## Cu₃GeO₄ (Cm)
MACE-MPA-0 (machine-learned potential) results
remark: doubtful: it includes the strain energy of another functional's geometry
formation energy: -0.68 eV/atom

## Ca2Hf2SnCl5 (Immm)
DFT-PBEsol results
formation energy: -1.40 eV/atom

## InGaAlP₃ (P3m1)
rSCAN results
formation energy: -0.52 eV/atom

## Hg4ZnS5 (R3m)
DFT-PBEsol results
formation energy: -0.28 eV/atom

## CoAl (R-3m), spins ferromagnetic
DFT-PBEsol results
remark: doubtful: it includes the strain energy of another functional's geometry
formation energy: -0.23 eV/atom
measured: CoAl (CsCl type, Pm-3m): formation enthalpy = -0.572 eV/atom

## RbYMo₂O₆ (P4/mmm)
DFT-r2SCAN results
remark: doubtful: it includes the strain energy of another functional's geometry
formation energy: -2.36 eV/atom

## SnPb2Se2Te (P-3m1)
RPBE results
remark: doubtful: it includes the strain energy of another functional's geometry
formation energy: -0.39 eV/atom

## Tl₄Ga₄SSe₇ (P3m1)
vdW-DF-cx results
remark: doubtful: it includes the strain energy of another functional's geometry
formation energy: -0.30 eV/atom

## K₂SeBr₆ (Fm3̄m)
PET-OMAD-S (machine-learned potential) results
formation energy: -1.04 eV/atom

## CdMgS2 (P-6m2)
DFT (LDA) results
remark: doubtful: it includes the strain energy of another functional's geometry
formation energy: -0.76 eV/atom

## In₂NSb (P4̄m2)
PET-OMAD-S (machine-learned potential) results
formation energy: 0.23 eV/atom

## AgCuCoSn (R3m)
AM05 results
remark: doubtful: it includes the strain energy of another functional's geometry
formation energy: 0.14 eV/atom

## Na₂PdI₆ (I4/mmm)
DFT-r2SCAN results
formation energy: -0.79 eV/atom

## Tl₂VCS (P6̄m2)
DFT-r2SCAN results
remark: doubtful: it includes the strain energy of another functional's geometry
formation energy: 0.15 eV/atom

## GeSb2Se4 (I-4m2)
DFT (LDA) results
formation energy: -0.12 eV/atom

## Hg₂AsBr (R3̄m)
PBE+D3(BJ) results
formation energy: -0.11 eV/atom

## HfNb₃N₄ (C2/c)
DFT-PBE results
formation energy: -1.29 eV/atom

## FePtPdNi (Pmmm)
PET-OMat-S (machine-learned potential) results
formation energy: -0.15 eV/atom

## MnGe (P2₁3)
DFT-r2SCAN results
remark: doubtful: it includes the strain energy of another functional's geometry
formation energy: -0.05 eV/atom

## Co2Ni (I4/mcm)
PET-OMat-S (machine-learned potential) results
formation energy: 0.23 eV/atom

## Mg₃P₂ (Pn3̄m)
DFT-PBEsol results
formation energy: -0.42 eV/atom
measured: Mg3P2 (cubic, Ia-3): formation enthalpy = -466 kJ/mol

## In₃PAs₂ (Cmc2₁)
DFT-r2SCAN results
formation energy: -0.38 eV/atom

## ThIr2 (Fd-3m)
DFT-PBEsol results
formation energy: -0.80 eV/atom
measured: formation enthalpy = -234 kJ/mol (high-temperature direct synthesis calorimetry)

## Zr₂TiTaSi₄ (Pmm2)
optB88-vdW results
remark: doubtful: it includes the strain energy of another functional's geometry
formation energy: -0.42 eV/atom

## TlAlH₄ (I4̄m2)
MACE-MPA-0 (machine-learned potential) results
formation energy: 0.09 eV/atom

## Hg₃SnSe₂Te₂ (Pmmm)
PET-MAD-S 1.6 (machine-learned potential) results
formation energy: -0.16 eV/atom

## MgSnO₂ (Pmc2₁)
DFT-PBE results
remark: doubtful: it includes the strain energy of another functional's geometry
formation energy: -1.73 eV/atom

## Y2PCl2F (Pmmm)
PET-MAD-S 1.6 (machine-learned potential) results
formation energy: -2.35 eV/atom

## TaNbAl₄ (P2)
PET-MAD-S 1.6 (machine-learned potential) results
formation energy: -0.21 eV/atom

## Mg₂PtPd (Fm3̄m)
PET-OMat-S (machine-learned potential) results
formation energy: -0.79 eV/atom

## Pt₂PdSi (Pmc2₁)
PET-OMAD-S (machine-learned potential) results
remark: doubtful: the cell's symmetry or starting geometry may have kept it from a lower structure
formation energy: -0.44 eV/atom

## Pb₂ScTaS₆ (Pmma)
PET-OMAD-S (machine-learned potential) results
formation energy: -0.97 eV/atom